How well do first-principles methods describe MoFe2P12 (Pbcn)?

Volume. In the lab it is 14.39 Å³/atom (diffraction). Calculations give 14.42 Å³/atom with r²SCAN.